When monoclinic C4Te6 (P21/c) is calculated with PET-OMAD-S+D3(BJ) (machine-learned potential), the mean atomic volume is 23.3 Å^3/atom.
We ran GGA-PBEsol on Fe5Co3NiPd (Cm) (+0.75% uniaxial strain along [010]) and found that its mean atomic volume is 11.5 Å^3/atom.
When monoclinic CaBiSe2Br (C2/m) ((001)-plane biaxial strain: +0.75%) is calculated with r²SCAN, the hole effective mass mh* harmonically averaged over directions is 1.948 m_e, the E_strained − E_unstrained is 0.615 meV per atom and the mean in-plane stress (negative in compression) is 0.475 GPa.
When InAl3S4 (P63mc) (+1% biaxial strain in the (0001) plane) is calculated with r²SCAN+D3(BJ), the E_strained − E_unstrained is 1.830 meV per atom and the mean in-plane stress (negative in compression) is 1.319 GPa.
We ran r²SCAN on SrCu2O4 (I41/a) (+3.6% shear strain between [110] and [001]) and found that its E_strained − E_unstrained is 2.365 meV per atom and its shear stress component is 1.726 GPa.
When monoclinic Sc2Ga4AlInO12 (C2) (under uniaxial strain of +2% in the [100] direction) is calculated with optB86b-vdW, the computed minimum direct energy gap is 2.894 eV.
When NaScAs2O7 (C2) is calculated with PET-OMAD-S (machine-learned potential), the mean atomic volume is 13.3 Å^3/atom.
We ran HSE on tetragonal LaCuAuGa2 (I-4m2) and found that its formation energy from the elements is -0.60 eV atom⁻¹.
Experimentally, unstrained NiSi (Pnma) has a band gap of 0 eV (a metal, no gap). When orthorhombic NiSi (Pmmn) (+3.6% shear, axes [010] and [100]) is calculated with optB86b-vdW, the computed Eg is 0.00 eV.
When Sc2Rh4ZnAl (R-3m) (on the lattice of Sc2Rh4ZnSn) is calculated with MS-B86bl, the computed Eg is 0.00 eV.
We ran HSE on tetragonal CoMn (P4/mmm) (remark: doubtful: the cells may be in different spin or electronic states, so their differences needn't come from the stated change) and found that its bulk modulus K is 90 GPa.
We ran PBE0 on tetragonal NaGaTe2 (P-4m2) ((001)-plane biaxial strain: +0.5%) and found that its computed Eg is 1.78 eV.
We ran r²SCAN on orthorhombic CrRh2 (Pnma) (remark: without LO-TO splitting) and found that its highest Γ-point phonon frequency is 276 1/cm.
We ran GGA-PBEsol on hexagonal BaAuP (P-6m2) (under uniaxial strain of +1% in the [0001] direction) and found that its near-Fermi-level density of states (DOS, window half-width ≈ 0.2 eV) is 0.185 states/eV per atom, its E_strained − E_unstrained is 0.656 meV per atom and its applied uniaxial stress (σ > 0 for tension) is 0.749 GPa.
When rhombohedral Pb4SnS2Se3 (R-3m) ((0001)-plane biaxial strain: -2%) is calculated with CHGNet 0.3.0 (machine-learned potential), the mean atomic volume is 28.2 Å^3/atom.
When Fe6Cu3PdMn2 (P4/mmm) is calculated with GGA-PBEsol (remark: doubtful), the near-Fermi-level density of states (DOS, window half-width ≈ 0.4 eV) is 0.979 states/eV per atom, the degree of spin polarisation around EF is -24.35 % and the highest spin magnetic moment among all atomic sites is 2.714 μB.
When hexagonal TiS2 (P63/mmc) is calculated with rSCAN, the near-Fermi-level density of states (DOS, window half-width ≈ 0.2 eV) is 0.244 states/eV per atom.
We ran PET-OMat-S (machine-learned potential) on tetragonal Cu8Ge (I4/mmm) and found that its stiffness matrix element C44 is 63.44 GPa, its polycrystalline Poisson's ratio ν (Hill average) is 0.356, its longitudinal wave velocity of the polycrystalline aggregate is 4.540 km/s, its isotropic aggregate VS is 2.147 km/s and its ΘD (elastic) is 312.2 K.
We ran GGA-PBEsol on orthorhombic Co2PtPd (Pmmm) (remark: without LO-TO splitting) and found that its highest Γ-point phonon frequency is 233 1/cm.
When rhombohedral PuB2C (R-3m) ((10-10)-plane biaxial strain: +4.5%) is calculated with GGA-PBEsol, the mean atomic volume is 11.7 Å^3/atom.
When trigonal ZrW2S4Se2 (P-3m1) is calculated with r²SCAN+rVV10, the calculated density is 6.733 g/cm³, the average nearest-neighbor distance ⟨dNN⟩ is 2.493 angstrom, the cell length a is 3.436 angstrom, the length of lattice vector c is 17.98 angstrom and the average nearest-neighbor distance at the 6-coordinate Zr site is 2.521 angstrom.
When tetragonal CaMnAl6 (P4/mmm) is calculated with HSE, the net spin moment is 0.43 Bohr magnetons per atom.
We ran r²SCAN on tetragonal Y2CoNi (P4/mmm) and found that its cell length a is 3.389 angstrom, its length of lattice vector c is 6.728 angstrom, its calculated density is 6.349 g/cm³ and its average nearest-neighbor distance ⟨dNN⟩ is 2.927 angstrom.
We ran r²SCAN on a 2D form of Ge2S3Te (under an in-plane biaxial strain of +0.8%) and found that its near-Fermi-level density of states (DOS, window half-width ≈ 0.2 eV) is 0.204 states/eV per atom and its average in-plane stress (tensile positive) is 0.854 N/m.
We ran EAM (force field) on monoclinic Cu13Co2 (C2/m) and found that its lowest q = 0 optical phonon frequency ν_opt (minus sign if imaginary) is 102.4 1/cm.
We ran r²SCAN+rVV10 on C15 ScNi2 (2.5 GPa) and found that its near-Fermi-level density of states (DOS, window half-width ≈ 0.2 eV) is 0.655 states/eV per atom.
Experiment gives unstrained Ti3Ir (A15, Pm-3n) a band gap of 0 eV (a metal, no gap). We ran DFT-LDA on A15 Ti3Ir (Pm-3n) (under uniaxial strain of -1% in the [001] direction) and found that its computed Eg is 0.00 eV.
When Zr3ScPt4Pd8 (I4/mmm) is calculated with r²SCAN, the near-Fermi-level density of states (DOS, window half-width ≈ 0.4 eV) is 0.197 states/eV per atom.
We ran GGA-PBEsol on monoclinic ZrSi6C3Ge4 (Cm) and found that its formation energy from the elements is 0.02 eV atom⁻¹.
We ran GGA-PBEsol on orthorhombic Si2CN4 (Aea2) (-4.5% (010) biaxial strain, out-of-plane dimension fixed) and found that its computed Eg is 4.20 eV.
We ran PET-OMat-S (machine-learned potential) on SrCa3S4 (Cmmm) and found that its GH is 37.10 GPa, its Young's modulus (Voigt–Reuss–Hill average) is 90.80 GPa, its polycrystalline Poisson's ratio ν (Hill average) is 0.224, its longitudinal wave velocity of the polycrystalline aggregate is 6.051 km/s, its isotropic aggregate VS is 3.610 km/s and its ΘD (elastic) is 409.6 K.
We ran GGA-PBEsol on Sc5Bi4S (I4/mmm) and found that its stiffness matrix element C33 is 154.3 GPa, its stiffness matrix element C44 is 24.39 GPa, its polycrystalline Poisson's ratio ν (Hill average) is 0.275, its longitudinal wave velocity of the polycrystalline aggregate is 3.936 km/s, its isotropic aggregate VS is 2.192 km/s and its ΘD (elastic) is 250.4 K.